* monoclinic Sn3GeSe4 (P2/c): MACE-MPA-0 (machine-learned potential) volume per atom 26 Å³ per atom
* orthorhombic Ba3GeAlSn2 (Imm2): PET-MAD-S 1.6 (machine-learned potential) bulk modulus B0 34 GPa
* TiTa2RhAl8 (Pmm2): PET-OMat-S (machine-learned potential) formation energy -0.4 eV/atom
* HfZr3S8 (P-4m2): DFT (r2SCAN) formation energy -1.6 eV/atom
* orthorhombic tantalum(V) nitride, under biaxial strain of +0.5% in the (100) plane: DFT (r2SCAN) electron effective mass m* 0.45 m_e
* tetragonal ZnSr4O5 (I4): DFT (r2SCAN) electron effective mass m* 0.39 m_e
* dry ice (carbon dioxide), uniaxial [110] strain of -1.5%: r2SCAN+D3(BJ) (remark: doubtful) mh* (harmonic average over directions) 4.175 m_e
* cubic In2Ir (Fm-3m), at the lattice parameters of IrPb2: DFT-PBEsol DOS near EF (about ±0.2 eV) 0.537 states/eV per atom, avg. Fermi velocity vF 7.614 10⁵ m/s, arithmetic mean of the Voigt and Reuss shear moduli 29.83 GPa, aggregate Young's modulus Y (VRH) 76.97 GPa, C11 98.35 GPa, C12 42.47 GPa
* orthorhombic Y4SbTe3 (Cmmm): DFT-PBEsol volume per atom 28 Å³ per atom
* monoclinic lead tetragermanate (C2): SG4 volume per atom 13 Å³ per atom [observed: volume = 12.59 Å³/atom (diffraction)]
* monoclinic TiSnO4 (Cc): DFT (LDA) (remark: doubtful) electron effective mass m* 4.09 m_e
* trigonal CdZnSeTe (P3m1): DFT-PBEsol (remark: doubtful: the k-mesh, or the interpolation on it, may be too coarse) static dielectric constant κ 11
* hexagonal Bi2NiV6 (P-62m): DFT (r2SCAN) formation energy 0.3 eV/atom
* monoclinic Sc4As2SbSe (P2/m): DFT (r2SCAN) unit-cell parameter a 6.838 Å, cell parameter along the b axis 3.937 Å, unit-cell edge length c 6.859 Å, density 5.052 g/cm3, average nearest-neighbour interatomic distance 2.754 Å, lattice parameter β (conventional cell) 109.2 degrees
* CdHg2Zn2S5 (C2221): DFT (r2SCAN) calculated VBM–CBM gap 0.9 eV
* orthorhombic CoIr2W (Amm2): WC net spin moment 0.1 Bohr magnetons per atom
* trigonal WTeO6 (P3): DFT (r2SCAN) onset of the high-absorption region (α ≥ 10/μm) 3.161 eV, reflectance at 589 nm 19.71 %, index of refraction n for 589 nm light 2.597, extinction coefficient at 589 nm 0.000, index of refraction n for 193 nm light 1.351, extinction coefficient at 193 nm 1.075
* cubic lead telluride (Pm-3m): TPSS reflectance at 589 nm 62.84 %, index of refraction n for 589 nm light 4.369, extinction coefficient at 589 nm 4.266, index of refraction n for 193 nm light 0.767, extinction coefficient at 193 nm 2.038 [observed: PbTe (Fm-3m): refractive index = 5.48 (at 18520 nm)]
* tetragonal Y2HoO4I (P4/mmm): DFT (r2SCAN) electron effective mass m* 0.85 m_e
* monoclinic Ba2Sb2O7 (C2/m): DFT (r2SCAN) volume per atom 20 Å³ per atom
* tetragonal InCs2Br5 (P4/mmm): DFT (LDA) calculated VBM–CBM gap 1.7 eV
* monoclinic GaZnLa (C2/m): HISS+SOC (remark: doubtful: it includes the strain energy of another functional's geometry) energy difference ΔE with respect to the Imm2 phase -7.52 meV per atom
* C17H13F3O5S (P-1), at 2 GPa: PBEsol+D3(BJ) electron effective mass m* 4.46 m_e
* orthorhombic AgNb3Ta2 (Cmmm): DFT (r2SCAN) DOS near EF (about ±0.2 eV) 1.011 states/eV per atom, arithmetic mean of the Voigt and Reuss shear moduli 50.93 GPa, aggregate Young's modulus Y (VRH) 139.4 GPa, Poisson's ratio (Hill) 0.368, aggregate compressional wave velocity VP 4.590 km/s, transverse wave speed cT in a polycrystalline solid 2.095 km/s